Compound	Symmetry	System	Method	Remark	Result	experimental value
ordered Mg₀.₂Zn₀.₈S₀.₆Se₀.₄	R3m, rhombohedral	+2.4% strain applied along the [11̄00] axis	HSE06	-	volume 22.0 Å³ per atom	-
Sn2SiC	P3m1	-1% uniaxial strain along [0001]	HSE06	-	theoretical band gap 0.00 eV	-
Sr₂CdO₃	Immm, orthorhombic	-	PBEsol	-	bulk modulus 90 GPa	-
Rb₃As (trirubidium arsenide)	Fm3̄m, cubic	-	r2SCAN	without LO-TO splitting	highest zone-center phonon frequency 93 cm⁻¹	-
VFe₄AlSi₂	R3̄m, rhombohedral	(101̄0) biaxial strain, ε = -0.75%	SevenNet-l3i5 (machine-learned potential)	without LO-TO splitting	highest zone-center phonon frequency 360 cm⁻¹	-
SrNiCu2	R3m	-	PBEsol	-	density of states within about 0.2 eV of the Fermi level 0.464 states/eV per atom; mean Fermi velocity 5.317 10⁵ m/s; shear modulus (Hill average) 31.03 GPa; Young's modulus (Hill average) 80.96 GPa; elastic constant C11 169.6 GPa; elastic constant C12 61.01 GPa	-
In₆N₂P₂SbAs	P1, triclinic	-	r2SCAN-L	doubtful: it includes the strain energy of another functional's geometry	formation energy -0.11 eV per atom	-
BaAu₂O₄	I4₁/a, tetragonal	-	HSE06	-	theoretical smallest direct gap 3.124 eV	-
LaInO₃ (lanthanum indium oxide)	P6₃/mmc, hexagonal	-1% strain applied along the [112̄0] axis	PBEsol	-	static dielectric constant 23.0	unstrained LaInO3 (orthorhombic perovskite, Pnma): static permittivity = 23.7 (single crystal)
Pt₂Au	I4/mmm, tetragonal	-	LDA	-	density of states within about 0.2 eV of the Fermi level 1.233 states/eV per atom; mean Fermi velocity 3.651 10⁵ m/s	-
TaMo₆	R3̄m, rhombohedral	+2% (0001) biaxial strain, out-of-plane dimension fixed	EAM (force field)	-	energy relative to the unstrained cell 22.20 meV/atom; mean in-plane stress, positive in tension 10.68 GPa	-
K₂TlAsCl₆	R3, rhombohedral	(112̄0) biaxial strain, ε = +1.6%	r2SCAN	-	lowest optical phonon at the zone centre (negative if imaginary) 34.79 cm⁻¹	-